{"compound": "LuScMg3Cd3", "space_group": "Pmm2", "method": "phonons alone in r2SCAN, at 300 K", "electron MFP at 300 K from r²SCAN [nm]": 14.6}
{"compound": "ZrCd", "space_group": "P4/mmm", "method": "PET-OMAD, harmonic (on a structure that the potential relaxed and DFT didn't)", "lowest zone-center optical phonon frequency (MLIP, imaginary shown as negative) [cm-1]": 131, "ML-potential frequency of the top Gamma-point phonon excluding the LO shift [cm-1]": 179, "minimum phonon frequency over cell-doubling q-points with a machine-learned interatomic potential (negative values denote imaginary frequencies) [cm-1]": 70, "imaginary soft-mode frequency from an ML potential (most negative value, 0 if none) [cm-1]": 0, "phonon ω_max (MLIP) [cm-1]": 195, "mean phonon frequency ⟨ω⟩ (MLIP) [cm-1]": 118}
{"compound": "Pb2GaNbO6", "space_group": "R3", "method": "DFT-r2SCAN", "mh* along the heaviest direction [m_e]": 0.67, "energy separation between the highest and second-highest valence bands at the VBM k-point [eV]": 0.50, "minimum energy separation to the next conduction band for states near the CBM [eV]": 0.55, "closest approach in energy of the top valence band to the next lower band around the VBM [eV]": 0.40, "energy separation between the CBM and the opposite-spin conduction band edge [eV]": 0.00, "energy separation between the VBM and the opposite-spin valence band edge [eV]": 0.00}
{"compound": "LaPt2B2C", "space_group": "I4/mmm", "method": "isotropic Eliashberg theory in PBEsol", "superconducting Tc within the isotropic approximation to Eliashberg theory [K]": 5.4, "lab value": "superconducting temperature = 10.5 K"}
{"compound": "CaPb2F6", "space_group": "P-3m1", "method": "DFT-r2SCAN", "ε(0)": 19}
{"compound": "Mo2SBr2", "space_group": "Cmcm", "method": "r2SCAN+rVV10", "remark": "or more", "mh* along the heaviest direction [m_e]": 50}
{"compound": "MoNiB2", "space_group": "Pnma", "method": "PBEsol, Reuss's bound at 300 K", "PBEsol Reuss bulk modulus KR at 300 K [GPa]": 297.6}
{"compound": "K2Ti(OH)6", "space_group": "R-3", "method": "DFT-r2SCAN", "ε(0)": 9}
{"compound": "Rb2Pd3S4", "space_group": "Fmmm", "system": "temperature: 600, bands: hse06, doping: 21", "method": "Boltzmann transport with scattering in proportion to the density of states (r2SCAN's bands fitted to HSE06's, with spin-orbit coupling)", "Seebeck coefficient at 600 K and an electron concentration of 10²¹ cm⁻³ with a scattering rate proportional to the density of states [uV/K]": -94, "thermopower at 600 K for hole doping of 10²¹ cm⁻³ in the DOS scattering model [uV/K]": 111}
{"compound": "K2NbO3(OH)", "space_group": "Pc", "method": "DFT-r2SCAN", "energy above the convex hull of competing phases [meV atom⁻¹]": 5}
{"compound": "HgTaF6", "space_group": "C2/m", "method": "an optimally tuned hybrid (PBE-based)", "tuned short-range Fock exchange fraction α [%]": 50.0, "spread Ω of the Wannier function used in the optimal tuning [Å²]": 5.39}
{"compound": "La3Th", "space_group": "P4/nmm", "method": "DFT-r2SCAN", "average volume per atom [Å³/atom]": 36}